First-principles data

r²SCAN predicts that monoclinic Ga₃As₂PO₁₂ (C2) has a crystal density of 3.991 g/cc, a lattice parameter a of 8.534 Å, a unit cell dimension b of 5.014 Å, a c-axis length of 11.32 Å, a cell angle beta (conventional cell) of 90.03 degrees and a mean interatomic distance between phosphorus and its 4 nearest neighbouring atoms of 1.536 Å. r²SCAN predicts that hexagonal YPdAl has a crystal density of 6.183 g/cc, a nearest-neighbor distance averaged over all atoms of 2.769 Å, a lattice parameter a of 7.327 Å, a c-axis length of 3.853 Å and a mean interatomic distance between palladium and its 6 nearest neighbouring atoms of 2.794 Å. Experiment gives it a = 7.22, c = 3.943 Å (300 K, X-ray powder diffraction). GGA-PBE gives rhombohedral PdCuGe₄ (R3̄m) a crystal density of 7.043 g/cc, a nearest-neighbor distance averaged over all atoms of 2.571 Å, a lattice parameter a of 4.306 Å, a c-axis length of 20.28 Å and a mean interatomic distance between germanium and its 4 nearest neighbouring atoms of 2.604 Å. GGA-PBEsol gives orthorhombic ordered Hf₀.₂₅Zr₀.₅Ti₀.₂₅O₂ (C222) a crystal density of 5.552 g/cc, a nearest-neighbor distance averaged over all atoms of 2.005 Å, a lattice parameter a of 5.557 Å, a unit cell dimension b of 10.39 Å, a c-axis length of 5.563 Å and a mean interatomic distance between titanium and its 6 nearest neighbouring atoms of 1.978 Å. GGA-PBEsol gives trigonal Ba₃SnRu₂O₉ (P3̄m1) a crystal density of 7.354 g/cc, a nearest-neighbor distance averaged over all atoms of 2.176 Å, a lattice parameter a of 5.715 Å, a c-axis length of 7.000 Å, a mean interatomic distance between tin and its 6 nearest neighbouring atoms of 2.061 Å and a mean interatomic distance between ruthenium and its 6 nearest neighbouring atoms of 2.001 Å. r²SCAN predicts that WMoSO3 (Amm2) has a crystal density of 7.813 g/cc, a nearest-neighbor distance averaged over all atoms of 2.036 Å, a lattice parameter a of 2.848 Å, a unit cell dimension b of 6.956 Å, a c-axis length of 7.721 Å and a mean interatomic distance between oxygen and its 3 nearest neighbouring atoms of 2.052 Å. GGA-PBEsol gives triclinic ordered Si₁.₅Ge₀.₅N₂O (P1) a crystal density of 3.275 g/cc, a nearest-neighbor distance averaged over all atoms of 1.684 Å, a lattice parameter a of 4.927 Å, a unit cell dimension b of 5.303 Å, a c-axis length of 5.316 Å and a mean interatomic distance between germanium and its 4 nearest neighbouring atoms of 1.811 Å. GGA-PBEsol gives monoclinic ordered Al₀.₇₅Ga₀.₂₅P₀.₅As₀.₅ (Pm) a crystal density of 3.490 g/cc, a nearest-neighbor distance averaged over all atoms of 2.386 Å, a lattice parameter a of 5.561 Å, a unit cell dimension b of 3.938 Å, a c-axis length of 7.874 Å and a cell angle beta (conventional cell) of 90.03 degrees. GGA-PBEsol gives tetragonal K₅BaSrSb₃ (I4̄m2) a crystal density of 3.119 g/cc, a nearest-neighbor distance averaged over all atoms of 3.544 Å, a lattice parameter a of 5.740 Å, a c-axis length of 25.39 Å, a mean interatomic distance between strontium and its 4 nearest neighbouring atoms of 3.401 Å and a mean interatomic distance between barium and its 4 nearest neighbouring atoms of 3.401 Å. GGA-PBE predicts that cubic Ca₃MgF₈ (Pm3̄m) has a crystal density of 3.140 g/cc, a nearest-neighbor distance averaged over all atoms of 2.281 Å, a lattice parameter a of 5.392 Å, a mean interatomic distance between calcium and its 8 nearest neighbouring atoms of 2.363 Å and a mean interatomic distance between magnesium and its 8 nearest neighbouring atoms of 2.254 Å. GGA-PBE gives monoclinic In₆As₂Sb₃P (Cm) a crystal density of 6.385 g/cc, a nearest-neighbor distance averaged over all atoms of 2.782 Å, a lattice parameter a of 6.104 Å, a unit cell dimension b of 5.862 Å, a c-axis length of 17.95 Å and a cell angle beta (conventional cell) of 90.77 degrees. GGA-PBEsol predicts that CrFeB8 (P2/m) has a crystal density of 4.518 g/cc, a nearest-neighbor distance averaged over all atoms of 1.771 Å, a lattice parameter a of 4.573 Å, a unit cell dimension b of 2.923 Å, a c-axis length of 5.343 Å and a cell angle beta (conventional cell) of 90.30 degrees. GGA-PBE gives monoclinic ordered Si₁.₅Ge₁.₅N₄ (Pm) a crystal density of 4.220 g/cc, a nearest-neighbor distance averaged over all atoms of 1.773 Å, a lattice parameter a of 7.879 Å, a unit cell dimension b of 3.017 Å, a c-axis length of 7.886 Å and a cell angle beta (conventional cell) of 119.6 degrees. GGA-PBEsol gives cubic Li₈Cd₄Sn₃Pd (Pm3̄m) a crystal density of 5.861 g/cc, a nearest-neighbor distance averaged over all atoms of 2.759 Å, a lattice parameter a of 6.497 Å, a mean interatomic distance between palladium and its 8 nearest neighbouring atoms of 2.704 Å and a mean interatomic distance between tin and its 8 nearest neighbouring atoms of 2.851 Å. GGA-PBEsol predicts that orthorhombic ordered Ta₀.₅Nb₁.₅Se₈I (I222) has a crystal density of 5.783 g/cc, a nearest-neighbor distance averaged over all atoms of 2.518 Å, a lattice parameter a of 9.406 Å, a unit cell dimension b of 9.460 Å, a c-axis length of 12.76 Å and a mean interatomic distance between tantalum and its 8 nearest neighbouring atoms of 2.644 Å. GGA-PBE gives monoclinic Co₂PtPdNi₈ (Pm) a crystal density of 10.46 g/cc, a nearest-neighbor distance averaged over all atoms of 2.459 Å, a lattice parameter a of 5.117 Å, a unit cell dimension b of 3.589 Å, a c-axis length of 8.072 Å and a cell angle beta (conventional cell) of 107.9 degrees. GGA-PBE predicts that cubic Cu₃O₄ (Fd3̄m) has a crystal density of 5.835 g/cc, a nearest-neighbor distance averaged over all atoms of 1.962 Å, a lattice parameter a of 8.338 Å and a mean interatomic distance between copper and its 4 nearest neighbouring atoms of 1.987 Å. GGA-PBE gives InGa3Al2As6 (Cm) a crystal density of 4.657 g/cc, a nearest-neighbor distance averaged over all atoms of 2.495 Å, a lattice parameter a of 21.34 Å, a unit cell dimension b of 4.097 Å, a c-axis length of 6.747 Å and a cell angle beta (conventional cell) of 90.00 degrees. GGA-PBE gives orthorhombic Co₃Re (Imm2) a crystal density of 12.92 g/cc, a nearest-neighbor distance averaged over all atoms of 2.501 Å, a lattice parameter a of 2.589 Å, a unit cell dimension b of 8.167 Å, a c-axis length of 4.412 Å and a mean interatomic distance between rhenium and its 12 nearest neighbouring atoms of 2.550 Å. r²SCAN predicts that Mg3ZnCl8 (P1) has a crystal density of 2.128 g/cc, a nearest-neighbor distance averaged over all atoms of 2.310 Å, a lattice parameter a of 6.226 Å, a unit cell dimension b of 6.594 Å, a c-axis length of 8.020 Å and a mean interatomic distance between zinc and its 4 nearest neighbouring atoms of 2.274 Å. GGA-PBEsol predicts that monoclinic ordered Ge₀.₅Sn₂Si₀.₅N₄ (Pm) has a crystal density of 5.533 g/cc, a nearest-neighbor distance averaged over all atoms of 1.892 Å, a lattice parameter a of 8.483 Å, a unit cell dimension b of 3.269 Å, a c-axis length of 8.525 Å and a cell angle beta (conventional cell) of 119.2 degrees. GGA-PBEsol predicts that monoclinic TiSe₂O₆ (P2₁/c) has a crystal density of 3.961 g/cc, a nearest-neighbor distance averaged over all atoms of 1.740 Å, a lattice parameter a of 4.766 Å, a unit cell dimension b of 8.342 Å, a c-axis length of 6.790 Å and a cell angle beta (conventional cell) of 110.4 degrees. Experiment gives it a = 4.741, b = 8.255, c = 6.755 Å (crystal structure determination, on the paper's own axes). GGA-PBEsol predicts that cubic CsRbO (F4̄3m) has a crystal density of 4.752 g/cc, a nearest-neighbor distance averaged over all atoms of 2.985 Å, a mean interatomic distance between rubidium and its 4 nearest neighbouring atoms of 2.985 Å and a mean interatomic distance between cesium and its 4 nearest neighbouring atoms of 2.985 Å. r²SCAN predicts that Cd4Hg2SeSTe4 (C2) has a crystal density of 6.255 g/cc, a nearest-neighbor distance averaged over all atoms of 2.719 Å, a lattice parameter a of 6.412 Å, a unit cell dimension b of 19.01 Å, a c-axis length of 6.412 Å and a cell angle beta (conventional cell) of 90.01 degrees.